- trigonal AgBiSnSe3 in P3m1, No. 156, start: HSE06: GW (G₀W₀@HSE06) calculated E_gap 0.50 eV
- monoclinic BaBeGe2S6 in C2, No. 5: r2SCANh calculated E_gap 2.96 eV
- orthorhombic Cs2HfTe2Se in C2221, No. 20: HSE06 calculated E_gap 2.03 eV
- orthorhombic NaPrMn2O6 in Pmn21, No. 31: r2SCAN (remark: 4f levels left out) calculated E_gap 1.26 eV
- orthorhombic Cu2WO4 in Fmm2, No. 42: DD-r2SCANH with spin-orbit coupling calculated E_gap 1.00 eV [observed: Cu2WO4 (P1): band gap = 1.97 eV (powder, diffuse reflectance)]
- CrSCl in I41md: PBE calculated E_gap 1.02 eV
- Fe3TiO6 in P1: r2SCAN+U calculated E_gap 0.97 eV
- orthorhombic aluminium phosphate (AlPO4) in Cmcm, No. 63: DD-r2SCANH calculated E_gap 9.61 eV [observed: AlPO4 (phase not stated): optical gap = 8.1 eV]
- Al2O2ClF in P21/m: HSE06 calculated E_gap 7.39 eV
- Be3Mo4S11 in P-6: HSE06 calculated E_gap 2.40 eV
- monoclinic In3AlH2Te4 in P2/m, No. 10: HSE06 calculated E_gap 2.31 eV
- rhombohedral Zr3N3SCl in R-3m, No. 166: r2SCAN+rVV10 calculated E_gap 1.15 eV